Computed values

r2SCAN predicts that MgAgCl3 (R-3) ((0001)-plane biaxial strain: +3%) (remark: doubtful: the cell's symmetry or starting geometry may have kept it from a lower structure) has a strain energy per atom of 9.133 meV per atom and an average of the two in-plane principal stresses (tension taken as positive) of 1.209 GPa.

SevenNet-l3i5 (machine-learned potential) gives Ta4Zr2C3 (P31m) (remark: doubtful: the cell is unstable against strain in DFT) a bulk modulus B of 203 GPa.

LDA predicts that HgSe (Cmc21) has a mean atomic volume of 27.6 Å³/atom. In the lab, HgSe (F-43m) shows a volume of 28.07 Å³/atom (diffraction).

PBEsol gives SrCaY2Au4Zn4 (C2/m) ((001)-plane biaxial strain: +1.2%) a mean atomic volume of 21.8 Å³/atom.